## tetragonal MgN2SrZn (I4mm)
optB86b-vdW results
density of states within about 0.4 eV of the Fermi level: 0.081 states/eV per atom

## trigonal ordered HfS0.5SeTe0.5 (P3m1)
rVV10 results
energy of formation: -1.24 eV per atom

## Al3Bi2SbO6 (C2/m)
HSE results
volume: 13.3 Å³ per atom

## monoclinic HfO8SrV2 (C2/m), uniaxially strained by +1.5% along [001]
r²SCAN results
lowest optical phonon at the zone centre (negative if imaginary): 29.29 cm⁻¹
mean electronic relative permittivity: 3.586
long-wavelength refractive index (mean over directions): 1.894

## tetragonal Au2Ge2Y (I4/mmm), at the lattice parameters of YPd2Ge2
GGA-PBEsol results
density of states within about 0.2 eV of the Fermi level: 0.236 states/eV per atom

## Na2Cd2F4BrCl (I4mm)
PBEsol+D3(BJ) results
remark: doubtful: it includes the strain energy of another functional's geometry
energy of formation: -2.03 eV per atom

## cubic AsCs2F6Rb (Fm-3m)
GGA-PBEsol results
volume: 20.7 Å³ per atom

## monoclinic AgCl6KSb (C2)
PET-MAD-S 1.6 (machine-learned potential) results
energy of formation: -1.13 eV per atom

## rhombohedral HfN2Sc2 (R-3m)
MS0 results
calculated band gap: 0.00 eV

## beta-Ga2O3 (C2/m), (010) biaxial strain, ε = +3%
r²SCAN results
calculated smallest direct gap: 2.729 eV
measured: unstrained Ga2O3 (β, C2/m): smallest direct gap = 4.9 eV (ARPES)

## MoSi2-type AlCr2
PET-OMat-S (machine-learned potential) results
volume: 12.9 Å³ per atom

## monoclinic AcCs2LaS4 (P2/m)
TM results
remark: doubtful
mean electron mass: 0.54 electron masses

## orthorhombic PbRh2SiY2 (Imma)
PET-OMat-S (machine-learned potential) results
transverse speed of sound in a polycrystal: 2.336 km/s
elastic Debye temperature: 279.0 K

## chalcopyrite BCuS2
HSE results
volume: 14.1 Å³ per atom

## Li2ScGaSe4 (I-4)
AM05 results
remark: doubtful: it includes the strain energy of another functional's geometry
energy of formation: -1.11 eV per atom

## tetragonal Cl4K2Pd (P4/mmm)
AM05 results
volume: 28.7 Å³ per atom
measured: volume = 28.77 Å³/atom (diffraction)